NiCu7 [C2/m, No. 12] | EAM (force field) | G_VRH 53.23 GPa | polycrystalline Young's modulus (Hill) 142.4 GPa
GaAlPSb [Pmm2], on the lattice of GaAlAsSb | PET-OMat-S (machine-learned potential) | G_VRH 33.80 GPa | polycrystalline Young's modulus (Hill) 80.62 GPa | Poisson's ratio (Voigt–Reuss–Hill average) 0.193 | isotropic aggregate VP 4.796 km s⁻¹ | isotropic aggregate VS 2.959 km s⁻¹ | Debye characteristic temperature from elastic data 324.6 K
Cd3S3O10 [P21, No. 4] | MACE-MPA-0+D3(BJ) (machine-learned potential) | G_VRH 16.08 GPa | polycrystalline Young's modulus (Hill) 43.75 GPa | Poisson's ratio (Voigt–Reuss–Hill average) 0.361 | isotropic aggregate VP 4.043 km s⁻¹ | isotropic aggregate VS 1.888 km s⁻¹ | Debye characteristic temperature from elastic data 264.8 K
MnRu3Pt2Pd2 [Pmmm, No. 47] | MACE-MPA-0 (machine-learned potential) (remark: not the ground state) | G_VRH 114.3 GPa | polycrystalline Young's modulus (Hill) 294.9 GPa | Poisson's ratio (Voigt–Reuss–Hill average) 0.290 | isotropic aggregate VP 5.293 km s⁻¹ | isotropic aggregate VS 2.880 km s⁻¹ | Debye characteristic temperature from elastic data 392.5 K
CrSn2 [P6422, No. 181] | MACE-MPA-0 (machine-learned potential) (remark: not the ground state) | G_VRH 11.02 GPa | polycrystalline Young's modulus (Hill) 30.39 GPa | C11 58.19 GPa | C12 38.44 GPa | C13 30.18 GPa | C33 64.19 GPa
Sn2GeSiO8 [Cmmm] | MACE-MPA-0+D3(BJ) (machine-learned potential) | G_VRH 119.7 GPa | polycrystalline Young's modulus (Hill) 303.6 GPa | Poisson's ratio (Voigt–Reuss–Hill average) 0.268 | isotropic aggregate VP 7.831 km s⁻¹ | isotropic aggregate VS 4.410 km s⁻¹ | Debye characteristic temperature from elastic data 667.5 K
ZrSiO4 [F-43m, No. 216] | GGA-PBE | G_VRH 20.06 GPa | polycrystalline Young's modulus (Hill) 56.53 GPa | C11 120.8 GPa | C12 94.34 GPa | C44 26.51 GPa; vs observed: ZrSiO4 (phase not stated): shear modulus 109 GPa (isotropic average); ZrSiO4 (zircon, I41/amd): Young's modulus 172 GPa (approximate)
Cd3H4O5 [P-3m1] | MACE-MPA-0+D3(BJ) (machine-learned potential) | G_VRH 13.06 GPa | polycrystalline Young's modulus (Hill) 35.06 GPa | C11 99.56 GPa | C12 46.56 GPa | C13 9.63 GPa | C33 45.17 GPa
MnFePtNi9 [P4mm, No. 99] | SevenNet-0 (machine-learned potential) | G_VRH 59.65 GPa | polycrystalline Young's modulus (Hill) 162.7 GPa | C11 246.0 GPa | C12 174.0 GPa | C13 178.1 GPa | C33 241.5 GPa
zincblende ZnO | rev-vdW-DF2 | G_VRH 39.48 GPa | polycrystalline Young's modulus (Hill) 108.0 GPa | C11 162.0 GPa | C12 123.9 GPa | C44 63.96 GPa; vs observed: ZnO (P63mc): shear modulus 47 GPa; ZnO (wurtzite, P63mc): Young's modulus 124 GPa
BaSrPd4P4 [C2/m, No. 12] | PET-OMAD-S (machine-learned potential) | G_VRH 48.39 GPa | polycrystalline Young's modulus (Hill) 126.4 GPa
PbHfO3 [Pm-3m, No. 221], lattice parameters set to PbTiO3 values | MACE-MPA-0 (machine-learned potential) | G_VRH 110.9 GPa | polycrystalline Young's modulus (Hill) 294.4 GPa | C11 543.4 GPa | C12 155.5 GPa | C44 74.88 GPa | Poisson's ratio (Voigt–Reuss–Hill average) 0.328
Na4Co4PAs3 [Pmm2, No. 25] | PET-OMat-S (machine-learned potential) | G_VRH 25.73 GPa | polycrystalline Young's modulus (Hill) 63.70 GPa
Bi3Sb [Pm, No. 6] | DFT-LDA | G_VRH 20.52 GPa | polycrystalline Young's modulus (Hill) 52.75 GPa | Poisson's ratio (Voigt–Reuss–Hill average) 0.285 | isotropic aggregate VP 2.696 km s⁻¹ | isotropic aggregate VS 1.478 km s⁻¹ | Debye characteristic temperature from elastic data 152.8 K
TaZr3Si2Ge2 [Pm, No. 6] | PET-MAD-S 1.6 (machine-learned potential) | G_VRH 79.58 GPa | polycrystalline Young's modulus (Hill) 200.1 GPa | Poisson's ratio (Voigt–Reuss–Hill average) 0.257 | isotropic aggregate VP 5.591 km s⁻¹ | isotropic aggregate VS 3.197 km s⁻¹ | Debye characteristic temperature from elastic data 407.4 K
antiperovskite Ca3SnO [Pm-3m] | GGA-PBE | G_VRH 45.79 GPa | polycrystalline Young's modulus (Hill) 107.4 GPa | C11 106.9 GPa | C12 28.67 GPa | C44 50.89 GPa
As2SeTe2 [R3m, No. 160] | PET-OMat-S+D3(BJ) (machine-learned potential) | G_VRH 17.39 GPa | polycrystalline Young's modulus (Hill) 45.68 GPa | ΔE relative to C2/m -46.07 meV atom⁻¹ | Poisson's ratio (Voigt–Reuss–Hill average) 0.314
Ag3Bi [Pm-3m] | SevenNet-l3i5 (machine-learned potential) | G_VRH 9.05 GPa | polycrystalline Young's modulus (Hill) 25.91 GPa | C11 77.22 GPa | C12 56.80 GPa | C44 8.34 GPa | Poisson's ratio (Voigt–Reuss–Hill average) 0.432
BeSeO4 [I-4, No. 82] | MACE-MPA-0 (machine-learned potential) | G_VRH 28.99 GPa | polycrystalline Young's modulus (Hill) 67.53 GPa | C11 78.12 GPa | C12 -11.77 GPa | C13 27.16 GPa | C33 70.93 GPa
Hf7ZrN8 [P-6m2, No. 187] | MACE-MPA-0 (machine-learned potential) | G_VRH 148.5 GPa | polycrystalline Young's modulus (Hill) 375.4 GPa | C11 475.1 GPa | C12 159.7 GPa | C13 147.3 GPa | C33 528.8 GPa
Zn2SnSiN4 [Pc, No. 7] | MACE-MPA-0 (machine-learned potential) | G_VRH 76.01 GPa | polycrystalline Young's modulus (Hill) 195.7 GPa | Poisson's ratio (Voigt–Reuss–Hill average) 0.287 | isotropic aggregate VP 6.714 km s⁻¹ | isotropic aggregate VS 3.669 km s⁻¹ | Debye characteristic temperature from elastic data 528.2 K
AuGa4 [Ccce, No. 68] | PET-OMat-S (machine-learned potential) | G_VRH 13.26 GPa | polycrystalline Young's modulus (Hill) 36.98 GPa | Poisson's ratio (Voigt–Reuss–Hill average) 0.395 | isotropic aggregate VP 3.048 km s⁻¹ | isotropic aggregate VS 1.272 km s⁻¹ | Debye characteristic temperature from elastic data 159.7 K
GaAl2NP2 [I-4m2, No. 119] | PET-OMAD-S (machine-learned potential) | G_VRH 58.40 GPa | polycrystalline Young's modulus (Hill) 148.4 GPa | C11 206.5 GPa | C12 49.08 GPa | C13 82.73 GPa | C33 136.7 GPa
diamond cubic Si [Fd-3m] | PET-OMAD-S (machine-learned potential) | G_VRH 50.73 GPa | polycrystalline Young's modulus (Hill) 127.6 GPa | ΔE relative to Cmcm -90.40 meV atom⁻¹ | Poisson's ratio (Voigt–Reuss–Hill average) 0.258 | estimated Vickers hardness (empirical correlation) 7.661 GPa | isotropic aggregate VP 8.176 km s⁻¹; vs observed: shear modulus 66.2 GPa, Young's modulus 160 GPa (roughly), Poisson's ratio 0.279, microindentation hardness 11.27 GPa, longitudinal speed of sound 8.99 km/s (single crystal)